First-principles data

1. AlMoTi<sub>2</sub> (Fm-3m), (110)-oriented surface, slab thickness = 8.9 Å: PW91 (remark: doubtful: it includes the strain energy of another functional's geometry) surface energy 2.01 J/m²
2. hexagonal diamond (carbon), neutral C vacancy, relative to the pure elements, supercell of 72 atoms: r2SCAN formation energy 6.38 eV; vs experiment: C (graphite, P63/mmc): vacancy formation energy = 7 eV (experimental estimate)
3. TiHfMgSrO<sub>6</sub> (Pmmm): PBEsol (remark: doubtful) hole mass (harmonic mean over directions) 1.358 m_e
4. ordered In<sub>0.8</sub>Ga<sub>0.2</sub>Sb (I-4m2), (100)-oriented surface, slab thickness = 4.6 Å: optB88-vdW calculated band gap 0.74 eV; vs experiment: bulk In0.8Ga0.2Sb (alloy, F-43m): band gap = 0.23 eV (polycrystal, 300 K, electrical and optical)
5. ilmenite-type manganese metatitanate, substitutional In impurity at the Ti site, 1/8 substitution: PBE net spin moment of the cell 1.001 μB, largest spin moment on one atom 4.304 μB
6. AlIn<sub>5</sub>As<sub>6</sub> (P1), substitutional Ge impurity at the As site (site 4 of 6), 1/12 substitution: PBE calculated gap between filled and empty levels 0.000 eV
7. hcp Gd (P63/mmc): r2SCAN (remark: doubtful) density of states within about 0.2 eV of the Fermi level 0.592 states/eV per atom, spin polarisation near the Fermi level 12.25 %
8. Y2O3 (R-3c), (0001) surface, 10.0 Å film: PBEsol mean distance to the nearest neighbour 2.157 Å, distance between the film's outermost nuclei 8.562 Å, shortest distance between two atoms 2.055 Å
9. ordered PtS<sub>0.4</sub>Se<sub>1.6</sub> (P1), neutral Pt antisite on the Se site (site 8 of 8), 30-atom supercell: GFN1-xTB (tight binding) density of states within about 0.4 eV of the Fermi level 0.297 states/eV per atom
10. matlockite-type SrFBr (P4/nmm): PBEsol volume 21.3 Å³ per atom
11. ordered CdTe<sub>0.5</sub>Se<sub>0.5</sub> (P-4m2): PET-MAD-S 1.6+D3(BJ) (machine-learned potential) energy of mixing from CdTe and CdSe in the F-43m structure 13.51 meV/atom
12. HgTe (mercury(II) telluride), (110) surface slab, about 7 Å thick, with sulfur in place of the outermost tellurium: LDA electron affinity 5.50 eV
13. AlInAsSb (R3m), (11-20)-oriented surface, slab thickness = 6.5 Å: PBEsol electron affinity 4.85 eV
14. Cd<sub>3</sub>F<sub>2</sub>Br<sub>4</sub> (I4/mmm): PBE+D3 volume 30.6 Å³ per atom
15. B2 CoTi (Pm-3m), (110) surface, 10.5 Å film: r2SCAN (remark: doubtful) density of states within about 0.2 eV of the Fermi level 0.612 states/eV per atom, spin polarisation near the Fermi level 35.17 %, largest spin moment on one atom 1.346 μB
16. Ti<sub>3</sub>TaO<sub>8</sub> (Pmmm): optB86b-vdW calculated band gap 0.00 eV
17. Ti<sub>2</sub>ZrHfN<sub>2</sub> (Cmmm), (100)-oriented surface, slab thickness = 3.5 Å: r2SCAN calculated band gap 0.00 eV
18. In<sub>2</sub>S<sub>3</sub> (diindium trisulfide) (Imm2): PBE density 3.862 g/cm³, mean distance to the nearest neighbour 2.465 Å, lattice constant a 4.005 Å, lattice constant b 12.19 Å, lattice constant c 5.739 Å, mean distance from S to its 2 nearest neighbours 2.498 Å; vs experiment: In2S3 (β, I41/amd): density = 4.613 g/cm³ (single crystal)
19. PdNi (P-3m1): MACE-MPA-0 (machine-learned potential) lowest optical phonon at the zone centre (negative if imaginary) 64.21 cm⁻¹
20. altaite (lead monotelluride), (001)-oriented surface, slab thickness = 12.9 Å: PBEsol electron affinity 3.61 eV; vs experiment: PbTe (Fm-3m): electron affinity = 4.6 eV (photoemission)
21. AlBAs<sub>2</sub> (C2/m): SevenNet-0 (machine-learned potential) formation energy -0.08 eV per atom
22. ordered Ga<sub>0.75</sub>Al<sub>0.25</sub>As (Amm2), neutral As antisite on the Al site, relative to the pure elements, supercell of 32 atoms: SevenNet-0 (machine-learned potential) formation energy 1.69 eV
23. AlSb (aluminium antimonide) (F-43m), (110)-oriented surface, slab thickness = 10.9 Å: PBEsol mean distance to the nearest neighbour 2.652 Å, distance between the film's outermost nuclei 9.216 Å, shortest distance between two atoms 2.631 Å
24. Sn<sub>2</sub>ZnMgO<sub>6</sub> (R3), neutral Sn vacancy defect (site 2 of 2), relative to the pure elements, supercell of 40 atoms: LDA (remark: doubtful: it includes the strain energy of another functional's geometry) formation energy 11.14 eV
25. Si<sub>2</sub>CGe (P3m1), (11-20)-oriented surface, slab thickness = 3.4 Å: PBEsol surface energy 0.51 J/m²
26. PtAg3Cu4 (R3m): PET-OMat-S (machine-learned potential) (remark: without LO-TO splitting) highest zone-center phonon 245 cm⁻¹
27. KYF4, (11-20) film, about 8 Å thick (on the ordered crystal's own axes): PBE ionization energy 7.63 eV
28. ordered Mg<sub>0.5</sub>Zn<sub>0.5</sub>O (P3m1): HSE06@PBE calculated widest gap near the Fermi level 3.394 eV, calculated gap between filled and empty levels 3.394 eV; vs experiment: Mg0.5Zn0.5O (alloy, P63mc): band gap = 4.5 eV (film)
29. SnPt<sub>4</sub>Y<sub>4</sub>Ge<sub>3</sub> (P-43m): LDA (remark: doubtful: it includes the strain energy of another functional's geometry) formation energy -0.96 eV per atom
30. AlGa<sub>2</sub>InSb<sub>4</sub> (R3m), (11-20)-oriented surface, slab thickness = 4.4 Å: r2SCAN mean distance to the nearest neighbour 2.635 Å, distance between the film's outermost nuclei 3.109 Å, shortest distance between two atoms 2.600 Å
31. beta-tritin tetranitride: PBE calculated gap between filled and empty levels 0.141 eV
32. ordered AlSb<sub>0.5</sub>As<sub>0.5</sub> (P-4m2), substitutional Hg impurity at the Al site, Hg doping level: 5%: PBEsol lattice constant a 4.183 Å, lattice constant c 5.979 Å, mean distance from the doped site to its 4 nearest neighbours 2.691 Å, change in volume per atom 0.578 %